First-principles data

At the PET-OMAD-S+D3(BJ) (machine-learned potential) level, monoclinic Pt1 Se4 Zr1 (P2/m) shows a V/N of 20.6 Å^3/atom. According to DFT (PBE), PdHg (P213) has a V/N of 18.8 Å^3/atom. In the lab, PdHg (P4/mmm) shows a volume of 16.95 Å³/atom (diffraction).